crystal; space group; system; functional; remark; theoretical band gap [eV]; observed
BaCdBiBr; R3̄m, No. 166; -; DFT-LDA; -; 0.00; -
ZnCdGa₄O₈; C2/m, No. 12; -; HISS; -; 3.92; -
Y2LuAlO6; R-3; -; r2SCAN meta-GGA; -; 4.75; -
Ga3AlN2P2; P3m1; +1.5% uniaxial strain along [11-20]; vdW-DF-C09; -; 0.00; -
TaNiSi; P6̄m2, No. 187; -; r2SCAN meta-GGA; -; 0.00; -
Sc3TiIn4; I4/mmm; on the lattice of LuSc3In4; optB88-vdW; -; 0.00; -
wurtzite BeTe; P63mc; +2.4% biaxial strain in the (0001) plane, other dimensions held; HSE06 hybrid DFT; -; 2.95; unstrained BeTe (zincblende, F-43m): band gap 2.7 eV
BaLaAl₂Ge₂; P3̄m1, No. 164; -; DFT-LDA; -; 0.00; -
TaGaAs; P4/nmm, No. 129; -; HSE12s; -; 0.00; -
Ge₄SSeTe₂; R3m, No. 160; under 3 GPa pressure; HISS; -; 0.50; -
Lu₁₀CuAu; I4/mmm, No. 139; +2.4% [001] uniaxial strain, lateral dimensions fixed; r2SCAN meta-GGA; -; 0.00; -
CuInSn₂O₆; R3, No. 146; -; BLYP+U; doubtful: the gap is so narrow that the bands may be crossed or inverted; 0.14; -
KAgF₆; R3̄m, No. 166; under 1.5 GPa pressure; DD-RSH-CAM; -; 6.11; -
Cs₂BaCd₂Se₄; C2/m, No. 12; uniaxial strain ∥ [100]: +1.2%; DFT (PBEsol); -; 1.44; -
ScGaN2; R-3m; -; M05-2X; -; 5.57; -
Zr₃FeO; Pm3̄m, No. 221; -; AM05+SOC; not the ground state; 0.00; -
YPtAuAg; I-4m2; -; DFT-LDA; -; 0.00; -
Cs₂Ba₂AsSb; P4mm, No. 99; -; HSE06 hybrid DFT; -; 1.46; -
ordered PbGe₀.₂₅Sn₀.₇₅; Cmm2, No. 35; uniaxial strain ∥ [001]: +1.2%; HSE06 hybrid DFT; -; 0.00; -
ordered In₁.₅Ga₀.₅O₃; R3, No. 146; -; HSE06 hybrid DFT; -; 3.01; -
CsI₂; C2/m, No. 12; -; DFT-LDA; -; 1.55; -
SrSnAs; Cmcm; -; r2SCAN meta-GGA; -; 0.00; -
NiWB₂; Pm, No. 6; -; HISS; -; 0.00; -
ordered Mg₀.₅Zn₀.₅O; Pmmn, No. 59; -; LDA (VWN); -; 2.40; Mg0.5Zn0.5O (alloy, P63mc): band gap 4.5 eV (film)
CGeSi₄; P3m1, No. 156; -; MGGAC; -; 0.00; -
Cu₂GeSe₃; Cmc2₁, No. 36; -; HSE06 hybrid DFT; -; 0.77; Cu2GeSe3 (Imm2): band gap 0.8 eV (thermal gap)
CsInCl₃; R3̄, No. 148; -; r²SCAN+D3(BJ)-ATM; -; 1.84; CsInCl3 (charge-ordered distorted double perovskite, I4/m): optical gap 2.9 eV (300 K, optical absorbance in diamond anvil cell)
ordered Sn₀.₁₂₅Si₀.₈₇₅; Amm2, No. 38; uniaxial strain ∥ [001]: +1.5%; DFT-LDA; doubtful: the gap is so narrow that the bands may be crossed or inverted; 0.04; -
LaSc₂InN₄; I4/mmm, No. 139; -; HSE06 hybrid DFT; -; 1.12; -
SrCu₅; F4̄3m, No. 216; cell parameters taken from SrAu₅; HSE06 hybrid DFT; -; 0.00; -
InAl5N6; P31m; -; MN15-L; -; 3.54; -
In2AlGaSe4; Cm; -; DFT (PBEsol); -; 0.36; -